Calculated properties

1. NbSSe (space group P3m1), +0.8% biaxial strain in the (0001) plane: PBE+D3(BJ) (remark: doubtful) mean density of states in a window of roughly ±0.4 eV centred on EF 0.701 states/eV per atom
2. Fe1 S4 Sb1 (space group #8): DFT-LDA mean density of states in a window of roughly ±0.4 eV centred on EF 0.780 states/eV per atom, maximum local spin moment 1.641 μB
3. L11 CoPt (space group #166), spins ferromagnetic: DFT (PBEsol) mean density of states in a window of roughly ±0.4 eV centred on EF 1.123 states/eV per atom, spin polarization near the Fermi level -61.40 %, maximum local spin moment 1.853 μB; vs observed: CoPt (P4/mmm): ordered moment = 1.7 μB (for Co, on a powder)
4. N2 Nb1 Zr1 (space group #38): rev-vdW-DF2 mean density of states in a window of roughly ±0.4 eV centred on EF 0.388 states/eV per atom
5. Al10 Co1 Nb1 (space group #148): LAK mean density of states in a window of roughly ±0.4 eV centred on EF 0.316 states/eV per atom
6. YBa2Cu3O7 (space group Pmmm), +2% uniaxial strain along [100]: r2SCAN meta-GGA (remark: doubtful) mean density of states in a window of roughly ±0.4 eV centred on EF 0.290 states/eV per atom, strain energy per atom 2.083 meV per atom
7. Cr1 Ta1 Te4 (space group #10), spins ferromagnetic: rev-vdW-DF2 mean density of states in a window of roughly ±0.4 eV centred on EF 0.470 states/eV per atom, spin polarization near the Fermi level 4.26 %, maximum local spin moment 2.668 μB
8. Mn2 Ti1 (space group #194): DFT-LDA mean density of states in a window of roughly ±0.4 eV centred on EF 1.260 states/eV per atom